With PET-OMat-S (machine-learned potential), we obtain for CoEuP2Rh4 [Immm, orthorhombic] a lowest zone-centre optic mode frequency (negative when imaginary) of 83.58 cm^-1.

Calculations on AsInSZn [R3m, rhombohedral] (on the lattice of CdInAsS) with PET-MAD-S 1.6 (machine-learned potential) yield an elastic tensor component C44 of 22.45 GPa, an isotropic Poisson ratio (VRH) of 0.242, a longitudinal sound velocity vl (polycrystalline) of 3.911 km s⁻¹, a polycrystalline shear wave velocity of 2.281 km s⁻¹ and an elastic Debye temperature θD of 251.0 K.

Measurements on Cr2N (P-31m) at ambient pressure find a volume of 9.97 Å³/atom (diffraction). Calculations on beta-Cr2N [P-31m] (at 8 GPa) with DFT-PBEsol yield a volume per atom of 9.1 A^3/atom.

With DFT-r2SCAN, we obtain for AgLiO4W [I-4, tetragonal] a computed Eg^dir of 3.709 eV.

Calculations on C4H5N3O2 [P1, triclinic] (at 3 GPa) with HSE06+D3(BJ) yield a lowest zone-centre optic mode frequency (negative when imaginary) of 99.73 cm^-1.

Calculations on HfTaSe3Te [P3m1] with rVV10 (remark: without LO-TO splitting) yield a highest-frequency Γ mode without LO–TO splitting of 224 cm^-1.

With DFT-PBEsol, we obtain for CoHO3Sr2 [Immm, orthorhombic] (remark: without LO-TO splitting) a highest-frequency Γ mode without LO–TO splitting of 1009 cm^-1.

With DFT-PBEsol, we obtain for IrNi5 [C2/m, monoclinic] (+0.8% uniaxial strain along [001]) a cell parameter a of 7.934 Å, a b lattice parameter of 3.518 Å, a cell parameter along the c axis of 5.046 Å, a ρ of 12.11 g/cc, a nearest-neighbor distance averaged over all atoms of 2.483 Å and a distance from iridium to the closest atom in its first coordination shell of 2.500 Å.

With DFT-HSE06, we obtain for Li5PS [P4/mmm, tetragonal] a computed Eg^dir of 2.880 eV and a directionally averaged hole effective mass (harmonic mean) of 0.423 m_0.

Calculations on CdMg3Se6Zn2 [Cm, monoclinic] (on the lattice of Mg3CdZn2S6) with DFT-HSE06 yield a nearest-neighbor distance averaged over all atoms of 2.406 Å and an average of the 4 shortest interatomic distances from the Se site of 2.435 Å.

With HSE06+D3, we obtain for monoclinic benzene (C6H6) (+3% biaxial strain in the (001) plane) (remark: doubtful) a directionally averaged hole effective mass (harmonic mean) of 2.691 m_0.

Experiment gives Mn3Si2Te6 (P-31c) at ambient pressure an ordered moment of 4.2 μB (single crystal, for Mn, 4 K, single-crystal neutron diffraction). Calculations on manganese silicon telluride (Mn3Si2Te6) [P-31c, trigonal] (at 3 GPa) with DFT-PBEsol (remark: not the ground state) yield a mean density of states in a window of roughly ±0.4 eV centred on EF of 0.593 states/eV per atom, a spin polarisation of the electronic states near the Fermi level of -14.00 % and a maximum spin magnetic moment on a single atom of 3.469 μ_B.

Calculations on FeInO4 [P21/c] (on the lattice of RuInO4) with DFT-PBEsol yield a net spin moment of 0.50 μB per atom.

With DFT-r2SCAN, we obtain for Cd3S6Te2Zn5 [P3m1, trigonal] (+0.8% biaxial strain in the (0001) plane) a volume per atom of 24.2 A^3/atom.

With MN15-L, we obtain for B19 TiPd [Pmma] (-3.6% uniaxial strain along [100]) a mean density of states in a window of roughly ±0.2 eV centred on EF of 1.093 states/eV per atom and a Fermi velocity averaged over the Fermi surface of 3.132 10⁵ m/s.

Calculations on Hg7S2Te5 [R3m, rhombohedral] (at 2 GPa) with DFT (LDA) yield a computed band-gap energy of 0.00 eV.

Experimentally, unstrained Fe3Ga (Fm-3m) has an ordered moment of 1.7 μB (for Fe). With DFT-r2SCAN, we obtain for D019 Fe3Ga (-1% uniaxial strain along [0001]) a mean density of states in a window of roughly ±0.2 eV centred on EF of 0.511 states/eV per atom, a spin polarisation of the electronic states near the Fermi level of -31.50 % and a maximum spin magnetic moment on a single atom of 2.494 μ_B.

Measurements on unstrained CoPd3 (phase not stated) find an ordered moment of 2 μB (for Co, neutron diffraction). With mBEEF, we obtain for CoPd3 [P63/mmc, hexagonal] (+1.5% biaxial strain in the (0001) plane, other dimensions held) a mean density of states in a window of roughly ±0.2 eV centred on EF of 1.140 states/eV per atom, a spin polarisation of the electronic states near the Fermi level of -77.17 % and a maximum spin magnetic moment on a single atom of 2.290 μ_B.

Calculations on Ta8Cr [I4/mmm] with MACE-MPA-0 (machine-learned potential) yield a volume per atom of 17.5 A^3/atom.

Calculations on Li2S3U [C2/m, monoclinic] with PBEsol+U+SOC yield a maximum spin magnetic moment on a single atom of 1.470 μ_B and a largest single-atom μ_orb (magnitude) of 3.509 μ_B.

Calculations on Al8As4GaInP6 [Pm, monoclinic] with B1WC yield a threshold energy for strong absorption (10 per micrometer) of 3.694 eV, a spectral reflectance at 589 nm of 24.84 %, a n at 589 nm of 2.987, an extinction coefficient at 589 nm of 0.000, a n at 193 nm of 2.057 and an extinction coefficient at 193 nm of 3.112.

Calculations on Li2ZnBr2I2 [P1] (-1% uniaxial strain along [010]) with SG4 yield a directionally averaged hole effective mass (harmonic mean) of 1.066 m_0, a ΔE vs. the undeformed cell of 0.097 meV/atom and a uniaxial stress (+ tensile, − compressive) of -0.086 GPa.

With DFT-PBEsol, we obtain for Ga4MnNi5 [P4/mmm, tetragonal] a volume per atom of 11.8 A^3/atom.

With DFT-PBEsol, we obtain for GeSi10C5 [P3m1] (at 12 GPa) a mean density of states in a window of roughly ±0.4 eV centred on EF of 0.271 states/eV per atom.